With r2SCAN meta-GGA, we obtain for Sr9Pb3O2 (space group No. 164) a volume per atom of 31.0 Å^3/atom. With r2SCAN meta-GGA, we obtain for Ba4Cu2Sc2O9 (101) (space group No. 69) (remark: may be polar) a surface energy σ of 0.96 J/m². Calculations on ordered In0.25Ga0.75Se (space group No. 186) with HSE06 hybrid DFT yield a calculated electronic band gap of 1.68 eV. With r2SCAN meta-GGA, we obtain for CaAl2Se2S2 (space group Fddd) an E_form of -1.52 eV per atom. Calculations on BeB2C2 (space group No. 59) with HSE06 hybrid DFT yield a calculated direct band gap of 1.67 eV. Calculations on apatite-type Ba2La3Si3O12F with DD-r²SCANH with spin-orbit coupling yield an excess of the smallest direct bandgap over the fundamental bandgap at the DD-r2SCANH level of 0.00 eV. Calculations on AgHg2GaSe4 (space group No. 121) (start: HSE06) with GW (G0W0@HSE06) yield a calculated electronic band gap of 0.72 eV. With r²SCAN+rVV10, we obtain for Li4MgAl (space group No. 71) a mass density of 1.22 g/cm^3, an energy above the convex hull of competing phases of 19 meV atom⁻¹, a cohesion energy of 2.09 eV per atom and a D(E_F) of 0.36 per eV per atom. Calculations on Ge_As in leiteite (ZnAs2O4) with the study of a defect (r²SCAN+rVV10, against HSE06's band edges) yield a defect formation energy at mid-gap under the most favorable growth conditions of 1.64 eV. Calculations on Ga2AlSb3 (space group No. 119) with the study of doping limits (r²SCAN, against HSE06's band edges) yield an E_C − E_F at the n-type doping limit of -0.13 eV and a p-type Fermi-level pinning energy above the valence-band maximum of -0.69 eV. With r2SCAN meta-GGA, we obtain for Ba3Nb4O12 (space group Im-3m) a volume per atom of 14.0 Å^3/atom. With r2SCAN meta-GGA, we obtain for Mg3Pd7As4 (010) (space group No. 12) a surface energy σ of 0.87 J/m². Calculations on MnIr2 (space group No. 12) with r2SCAN meta-GGA yield a maximum local magnetic moment of 3.62 μ_B, a saturation magnetization of 0.00 T, an abs(P(E_F)) of 0.00 % and an energy gain of the FM state over the most stable alternative spin configuration of -255 meV per magnetic atom. Calculations on Ba2AsBr (space group No. 166) with r2SCAN meta-GGA yield a net magnetic moment μ of 0.00 Bohr magnetons per atom. With DFT (PBEsol), we obtain for ScCo2Ga3 (space group No. 191) a volume per atom of 14.3 Å^3/atom. Calculations on K2ZrTe3 (space group P21/c) with HSE06 hybrid DFT yield a calculated direct band gap of 0.80 eV and a calculated band gap in the presence of spin-orbit coupling of 0.67 eV. Calculations on TaSeS (space group No. 156) with optB88-vdW yield a mass density of 7.68 g/cm^3, an energy above the convex hull of competing phases of 23 meV atom⁻¹ and a D(E_F) of 0.57 per eV per atom. With r²SCAN+rVV10, we obtain for Ni4Nb2O9 (100) (space group No. 60) a surface energy σ of 1.40 J/m². With r²SCAN+U, we obtain for BiCoO(PO4) (space group P21/c) a mass density of 6.13 g/cm^3 and an energy above the convex hull of competing phases of -16 meV atom⁻¹. Calculations on YAG (Y3Al5O12) (space group No. 230) with r²SCAN+U, at the excited state's structure yield an energy gap from the Ce³⁺ 5d level up to the bottom of the conduction band of 0.71 eV. Calculations on Al3O3N (space group No. 166) with derived from HSE06, and from the study of self-trapping (r²SCAN, with the carrier's self-interaction removed), with any spin-orbit correction yield a calculated conduction band minimum relative to the small hole polaron level, with any spin-orbit correction to E_g of 3.75 eV. With r2SCAN meta-GGA, we obtain for ScMgIr2 (space group No. 123) a mass density of 12.06 g/cm^3, an energy above the convex hull of competing phases of 6 meV atom⁻¹, a cohesion energy of 5.77 eV per atom and a D(E_F) of 0.31 per eV per atom. Calculations on GeTe3 (01-1) (space group No. 1) with r²SCAN+rVV10 yield a surface energy σ of 0.31 J/m². Calculations on NpRuGa2 (space group No. 11) with r2SCAN meta-GGA yield a maximum local magnetic moment of 3.27 μ_B, a saturation magnetization of 0.58 T, an abs(P(E_F)) of 48 % and an energy gain of the FM state over the most stable alternative spin configuration of 5 meV per magnetic atom. With r²SCAN+rVV10, we obtain for ZrNb2C (100) (space group No. 65) a work function φ of 4.41 eV. Calculations on Sr7Zr8Sb(BO3)16 (space group No. 2) with DFT (PBEsol) yield a volume per atom of 12.1 Å^3/atom. Calculations on SrRhGe3 (space group No. 107) with r2SCAN meta-GGA yield a volume per atom of 20.1 Å^3/atom. Calculations on Pt9Ag17Sb (11-20) (space group No. 160) with r2SCAN meta-GGA yield a work function φ of 4.49 eV. Calculations on N on O's site in Bi2Ge3O9 (space group P63/m) with the study of a defect (r²SCAN, along one configuration coordinate) yield a Huang-Rhys factor of the defect of 17.8 and a room-temperature linewidth of the acceptor emission band of 0.656 eV. With HSE06 hybrid DFT, we obtain for high-temperature GeSe2 a calculated direct band gap of 2.44 eV. When it is measured, the band gap is 2.74 eV (at an unstated temperature). Calculations on CaPt2Al2 (space group No. 139) with r2SCAN meta-GGA yield an E_form of -1.11 eV per atom. Calculations on La2Zn2O5 (space group Cc) with HSE06 hybrid DFT yield a calculated direct band gap of 4.40 eV.